[LDA (VWN)] rhombohedral Sc3GaN4 (R-3m, No. 166), on the lattice of Sc3InN4: calculated smallest direct gap = 1.485 eV
[MACE-MPA-0 (machine-learned potential)] YAgTe2 (P-421m), -2% uniaxial strain along [110]: volume = 29.6 Å³/atom
[DFT-PBEsol] monoclinic Pt2Pb7Sn (Cm, No. 8), -0.5% biaxial strain in the (001) plane (remark: doubtful: the k-mesh, or the interpolation on it, may be too coarse): density of states within about 0.2 eV of the Fermi level = 0.532 states/eV per atom
[HSE06@PBE] hexagonal CsSr2AsI2 (P-6m2, No. 187): calculated band gap = 1.27 eV
[HSE06@PBE] Y3Si6N11 (P4bm), +1.5% biaxial strain in the (001) plane: calculated smallest direct gap = 4.506 eV
[PET-OMat-S (machine-learned potential)] cubic Au2P (Fd-3m, No. 227): energy of formation = 0.61 eV/atom
[DFT-PBE] monoclinic elemental selenium (Se) (C2/m, No. 12): density = 5.653 g/cm³, mean distance to the nearest neighbour = 2.678 Å, lattice constant a = 6.946 Å, lattice constant b = 3.872 Å, lattice constant c = 5.178 Å, β of the conventional cell = 91.87 °; vs experiment: Se (hexagonal (metallic), P3121): density = 4.79 g/cm³
[PET-OMat-S (machine-learned potential)] tetragonal PbSiGe2 (P-4m2, No. 115): volume = 27.1 Å³/atom
[DFT (LDA)] TiSi2N4 (I-42d), on the lattice of GeSi2N4: calculated smallest direct gap = 2.323 eV
[DFT-PBE] monoclinic Co3Ni5Si8 (Pm, No. 6), -1% uniaxial strain along [001]: density of states within about 0.4 eV of the Fermi level = 0.327 states/eV per atom, energy relative to the unstrained cell = 0.454 meV/atom, uniaxial stress, positive in tension = -0.934 GPa
[GW (G0W0@PBEsol)] cubic OsGe (P213, No. 198): calculated smallest direct gap = 0.690 eV
[DFT-PBEsol] rhombohedral TaWCN (R3m, No. 160): lowest optical phonon at the zone centre (negative if imaginary) = 126.2 cm⁻¹
[DFT-PBE] rhombohedral CdHgSTe (R3m, No. 160) (remark: without LO-TO splitting): top optical phonon = 241 cm-1
[PBE+D3] BeCd2ZnSe4 (Pm), -0.75% biaxial strain in the (100) plane: mean electron mass = 0.11 m_e
[DFT-PBEsol] Pd3Cd3Sb2 (Pm), +3% biaxial strain in the (010) plane: lattice constant a = 5.585 Å, lattice constant b = 4.301 Å, lattice constant c = 6.789 Å, density = 9.534 g/cm³, mean distance to the nearest neighbour = 2.737 Å, shortest distance from Sb to its first shell of neighbours = 2.660 Å
[rev-vdW-DF2] cubic LiPdAl2 (Fm-3m, No. 225), at 5 GPa: volume = 13.5 Å³/atom; vs experiment: LiPdAl2 (Fm-3m) at ambient pressure: volume = 13.81 Å³/atom (diffraction)
[DFT-PBEsol] orthorhombic TaCr2MoN4 (Pmm2, No. 25): density = 9.931 g/cm³, mean distance to the nearest neighbour = 2.091 Å, lattice constant a = 2.785 Å, lattice constant b = 5.457 Å, lattice constant c = 4.807 Å, mean distance from the Ta site to its 6 nearest neighbours = 2.141 Å
[DFT-r2SCAN] zinc blende SiGe, +3.38% shear strain between [110] and [001]: energy relative to the unstrained cell = 5.770 meV/atom, shear stress = 2.561 GPa
[DFT-PBE] Na2ZnHfO4 (C2/m): calculated smallest direct gap = 3.336 eV
[DFT-PBEsol] cubic germanium monotelluride (Fm-3m, No. 225), -1.5% biaxial strain in the (001) plane: mean in-plane stress, positive in tension = -2.749 GPa
[AM05] ZrS2 (Pa-3) (remark: doubtful: it includes the strain energy of another functional's geometry): energy relative to the P42/nmc structure = 76.02 meV/atom
[DFT-r2SCAN] hexagonal CoRhAs (P-62m, No. 189), at 2 GPa: net moment = 0.44 μB/atom
[PBE+D3(BJ)] trigonal InScO3 (P3m1, No. 156) (remark: without LO-TO splitting): top optical phonon = 616 cm-1
[DFT-PBEsol] W2GeSi3 (Amm2), -2.25% biaxial strain in the (001) plane: calculated band gap = 0.00 eV